DFT results

[HSE] AgScTe2 (P2/m): lattice constant a = 7.335 Å, lattice constant b = 4.266 Å, lattice constant c = 7.481 Å, density = 5.789 g/cm³, mean distance to the nearest neighbour = 2.822 Å, β of the conventional cell = 90.41 °
[HSE] Co7Rh5 (P3m1), Ir incorporated on the Co sublattice (site 1 of 7), x_Ir = 14.3%: density of states within about 0.4 eV of the Fermi level = 0.527 states/eV per atom, spin polarisation near the Fermi level = -25.09 %, net spin moment of the cell = 16.23 μB, largest spin moment on one atom = 2.348 μB
[r²SCAN] Zr3SiO (Cmcm), Pb substituting for Zr (site 2 of 2), 8.33% Pb: density of states within about 0.4 eV of the Fermi level = 0.472 states/eV per atom
[PET-OMAD-S (machine-learned potential)] RuPS (P21/c): formation energy = -0.70 eV/atom
[HSE] SnZnSi2O7 (C2/c): lattice constant a = 6.482 Å, lattice constant b = 8.383 Å, lattice constant c = 9.393 Å
[MACE-MPA-0 (machine-learned potential)] In4Ti5 (I4/mmm) (remark: without LO-TO splitting): highest zone-center phonon frequency = 213 cm-1
[HSE] ZnCaBaP2(100) slab (Cmc21), t_film = 4.2 Å: ionization energy = 2.91 eV
[r²SCAN+rVV10] Cd3Mg3S2Se4 (Cm), neutral Se vacancy (site 4 of 4), 36 atoms per supercell, pure elements as reference: formation energy = 3.85 eV
[r²SCAN] MoV2Ti(110) slab (F-43m), t_film = 6.5 Å: density of states within about 0.2 eV of the Fermi level = 1.406 states/eV per atom
[PBE0-1/3] B6P3AsSb2 (Cm), Se incorporated on the Sb sublattice (site 2 of 2), substitution level 1/12 (remark: doubtful): net spin moment of the cell = 0.500 μB, largest spin moment on one atom = 0.155 μB
[HSE] NbAu4 (I4/mmm), (101) surface, 8.6 Å film (remark: doubtful: it includes the strain energy of another functional's geometry): surface energy = 1.42 J/m2
[GGA-PBEsol] ScLi3B2O6 (P21/c), Zn incorporated on the B sublattice, substitution level 1/8: net spin moment of the cell = 1 μB, largest spin moment on one atom = 0.251 μB
[GGA-PBEsol] ZnCs2S2 (Ibam), Ba incorporated on the Cs sublattice, substitution level 1/12 (remark: doubtful: the moment doesn't fit the electron count, so bands are partly filled on this k-mesh): computed widest gap near the Fermi level = 2.547 eV, computed gap between filled and empty levels = 0.000 eV
[rVV10] BiTeO3I (P21/c), Pb incorporated on the Bi sublattice, substitution level 1/4: computed widest gap near the Fermi level = 2.038 eV, computed gap between filled and empty levels = 0.000 eV
[r²SCAN] TaGaO4 (Pbcn): computed band gap = 3.55 eV; vs measured: TaGaO4 (P2/c): band gap 4.61 eV (powder, diffuse reflectance)
[rVV10] SbAsTe3 (C2/m), two-dimensional structure, number of layers: 1: cleavage energy = 0.49 J/m2